Relaxed structures from a DFT study of interstitial Si in ZnInGaO4 (R3m)

They can include metastable forms and reference structures, such as a clean host or a free molecule. Learned potentials proposed many of the starting structures, and made any amorphous part.

A periodic cell (Ga9In9O36SiZn9, charge +2), relaxed in r2SCAN with forces of up to 0.22 eV/Å left:
64
Lattice="-4.966 -8.6013 0 4.966 -8.6013 0 -1.6553 -4.7785 8.5883" pbc="T T T"
Zn -3.239 -11.571 0.024
Zn 0.1 -5.793 0.024
Si -1.564 -8.686 0.067
Zn 1.745 -14.128 0.163
Zn 4.809 -8.815 0.166
O -0.188 -9.482 0.432
O 0.138 -15.394 0.453
O -1.591 -12.522 0.536
O -2.985 -9.476 0.472
O -1.584 -7.06 0.474
O 1.749 -6.741 0.536
O 1.699 -12.294 0.606
O 3.198 -9.696 0.606
O 0.024 -3.869 0.569
O 0.064 -17.318 2.33
O 1.766 -14.373 2.328
O -3.26 -11.487 2.427
O 0.018 -5.814 2.433
Ga 0.091 -15.369 2.495
O -1.56 -14.42 2.491
Ga -1.604 -12.496 2.505
O 0.01 -11.453 2.456
O -1.601 -8.664 2.477
O 1.621 -8.662 2.454
Ga 1.718 -6.743 2.504
Ga 0.058 -3.885 2.526
Ga 1.671 -12.43 2.551
Ga -3.248 -9.611 2.608
Ga 3.3 -9.608 2.552
Ga -1.602 -6.763 2.608
O 3.366 -11.527 2.718
Ga 0.022 -9.6 2.695
O 0.118 -15.386 4.416
O -1.595 -18.09 4.463
O -3.254 -15.323 4.48
O 1.602 -12.552 4.462
O -4.834 -12.527 4.517
O -1.627 -12.5 4.479
O -3.271 -9.579 4.501
O -1.641 -6.756 4.502
O 0.035 -9.605 4.577
In 3.297 -11.487 5.232
In -1.553 -14.422 5.459
In -3.202 -11.478 5.495
In 0.039 -5.864 5.493
In 0.05 -17.235 5.594
In 1.685 -14.403 5.596
In 0.034 -11.534 5.643
In -1.608 -8.658 5.648
In 1.706 -8.643 5.643
O -1.596 -16.251 6.622
O 0.008 -13.472 6.623
O 1.776 -10.611 6.554
O -3.269 -7.696 6.621
O -4.886 -10.58 6.668
O -1.633 -10.582 6.66
O 0.047 -7.671 6.659
O -1.579 -4.85 6.667
O -3.392 -13.361 6.964
Zn -5.202 -12.311 7.491
Zn -3.217 -19.194 8.52
Zn -3.235 -7.711 8.541
Zn -1.662 -16.269 8.579
Zn -0.013 -13.41 8.581
